First-principles data

[LDA] ScAl2GaO6 (R3) (remark: doubtful: it includes the strain energy of another functional's geometry): formation enthalpy = -3.17 eV/atom
[PBE+U] KSrFeO3 (Cmce): magnetic moment per atom = 0.00 μB per atom
[r²SCAN] In4Ga3As3Sb4 (Cm) (remark: doubtful: the gap is so narrow that the bands may be crossed or inverted): calculated band gap = 0.02 eV
[WC] In2NP (R3m), +2% biaxial strain in the (0001) plane: calculated band gap = 0.00 eV
[PBE+D4] TlGaP2 (R3m): formation enthalpy = -0.06 eV/atom
[Tersoff (force field)] SiGe (P3m1), under 1 GPa (remark: without LO-TO splitting): top zone-centre optical mode = 512 1/cm; vs measured: Si0.5Ge0.5 (diamond-type random alloy, Fd-3m): highest zone-centre phonon 490 cm⁻¹ (film, 300 K, Raman scattering)
[PBEsol] Cs2AgSbF6 (Fm-3m): mass per unit volume = 5.186 g/cc, mean nearest-neighbour (NN) spacing = 2.428 Å, lattice parameter a = 9.208 Å, average distance from the F site to its 2 nearest neighbors = 2.302 Å
[optB88-vdW] Pb2MoO5 (C2/m), +2% uniaxial strain along [100]: cell volume per atom = 18.3 Å³/atom; vs measured: unstrained Pb2MoO5 (C2/m): volume 17.19 Å³/atom (293 K, diffraction)
[PBEsol] BiSbO4 (Cmmm), (001) biaxial strain, ε = +0.8%: lowest zone-centre optic mode frequency (negative when imaginary) = 79.66 1/cm, average high-frequency dielectric constant = 6.446, n_avg (long-wavelength limit, mean over directions) = 2.539
[PBE+D3(BJ)] HgAgBrI (P3m1), under 1.5 GPa (remark: doubtful): density of states within about 0.4 eV of the Fermi energy = 0.512 states/eV per atom
[PBEsol] CuNiSn (I4/mmm): cell volume per atom = 14.4 Å³/atom
[PBEsol] AgSbOS (P3m1): effective mass of electrons = 0.89 m₀
[rVV10] WMoSe2Te2 (P-6m2), under uniaxial strain of +2.25% in the [1-100] direction (remark: doubtful): mh* (harmonic average over directions) = 0.783 m₀
[MACE-MPA-0 (machine-learned potential)] ThB6 (Pm-3m), (001) biaxial strain, ε = -1.6%: lowest zone-centre optic mode frequency (negative when imaginary) = 150.0 1/cm
[r²SCAN] Ge6SeTe5 (Cm): mh* (harmonic average over directions) = 0.212 m₀
[PBE+U] CaCd2V2O7 (Cmc21): cell volume per atom = 11.9 Å³/atom
[PET-MAD-S 1.6 (machine-learned potential)] TiSiC2 (P63mc): cell volume per atom = 11.7 Å³/atom
[r²SCAN] Al3P2As (P-3m1): density of states within about 0.2 eV of the Fermi energy = 0.250 states/eV per atom
[r²SCAN+rVV10] ZrSnSe2Te2 (P2/m), on the lattice of ZrPtSe2Te2: density of states within about 0.2 eV of the Fermi energy = 0.333 states/eV per atom
[r²SCAN] Ca4PdO6 (R-3c), (0001) biaxial strain, ε = -3.6%: strain perpendicular to the (0001) plane = 2.348 %
[WC] TlGeI3 (Cmcm): formation enthalpy = -0.69 eV/atom
[r²SCAN] NbSi3C4 (P3m1): cell volume per atom = 11.3 Å³/atom
[WC] NbZrTiO6 (P3m1): calculated band gap = 0.00 eV
[PBE+D3(BJ)] InB5N3P3 (Amm2): formation enthalpy = 0.16 eV/atom